First-principles data

| crystal | symmetry | functional | remark | result | measured |
|---|---|---|---|---|---|
| O₃ReSr | Cmc2₁ | DFT-r2SCAN | - | highest magnetic moment on any atom 1.49 μB; net magnetization 0.53 T | - |
| MnPt₂ | I4₁/amd | DFT-r2SCAN | - | highest magnetic moment on any atom 4.06 μB; net magnetization 0.00 T; magnitude of the spin polarization at the Fermi level 0.00 %; energetic preference for ferromagnetism over the lowest-lying alternative ordering -94 meV per magnetic atom | - |
| Co3In2P4 | P21/m | r²SCAN+rVV10 | the magnetic order is undecided | highest magnetic moment on any atom 0.19 μB; net magnetization 0.03 T; magnitude of the spin polarization at the Fermi level 30 %; energetic preference for ferromagnetism over the lowest-lying alternative ordering 3 meV per magnetic atom | - |
| As₄Ba₂MoSn | P2₁ | DFT-r2SCAN | the magnetic order is undecided | highest magnetic moment on any atom 1.23 μB; net magnetization 0.09 T; magnitude of the spin polarization at the Fermi level 20 %; energetic preference for ferromagnetism over the lowest-lying alternative ordering 0.3 meV per magnetic atom | - |
| B₂Fe₅V₁₂ | Amm2 | DFT-r2SCAN | - | highest magnetic moment on any atom 2.59 μB; net magnetization 0.15 T; magnitude of the spin polarization at the Fermi level 9 %; energetic preference for ferromagnetism over the lowest-lying alternative ordering -14 meV per magnetic atom | - |
| CrRuY | Imma | DFT-r2SCAN | - | highest magnetic moment on any atom 2.96 μB; net magnetization 0.08 T; magnitude of the spin polarization at the Fermi level 10 %; energetic preference for ferromagnetism over the lowest-lying alternative ordering -240 meV per magnetic atom | - |
| MnO₃Zr | Ibca | r²SCAN+U | - | highest magnetic moment on any atom 4.20 μB; net magnetization 0.00 T; energetic preference for ferromagnetism over the lowest-lying alternative ordering -12 meV per magnetic atom | - |
| Hf3Fe3Ga2Si | P-62m | DFT-r2SCAN | - | highest magnetic moment on any atom 2.20 μB; net magnetization 0.00 T; magnitude of the spin polarization at the Fermi level 0.00 %; energetic preference for ferromagnetism over the lowest-lying alternative ordering -44 meV per magnetic atom | - |
| Fe₄GeSi₄ | P4mm | DFT-r2SCAN | - | highest magnetic moment on any atom 0.46 μB; net magnetization 0.00 T; magnitude of the spin polarization at the Fermi level 0.00 %; energetic preference for ferromagnetism over the lowest-lying alternative ordering -5 meV per magnetic atom | - |
| GaMnN₂ | I4̄2d | DFT-r2SCAN | the magnetic order is undecided | highest magnetic moment on any atom 3.09 μB; net magnetization 0.00 T; magnitude of the spin polarization at the Fermi level 0.00 % | - |
| Co₂ScSn | I4/mmm | DFT-r2SCAN | - | highest magnetic moment on any atom 1.31 μB; net magnetization 0.12 T; magnitude of the spin polarization at the Fermi level 25 %; energetic preference for ferromagnetism over the lowest-lying alternative ordering -38 meV per magnetic atom | Co2ScSn (Fm-3m): saturation moment per atom 0.255 μB (at 4.2 or 5 K); Co2ScSn (Fm-3m): ordered moment 0.55 μB (for Co, magnetization at 5 K) |
| CoGaGe₂ | I4/mmm | DFT-r2SCAN | the magnetic order is undecided | highest magnetic moment on any atom 0.99 μB; net magnetization 0.00 T; magnitude of the spin polarization at the Fermi level 0.00 %; energetic preference for ferromagnetism over the lowest-lying alternative ordering -3 meV per magnetic atom | - |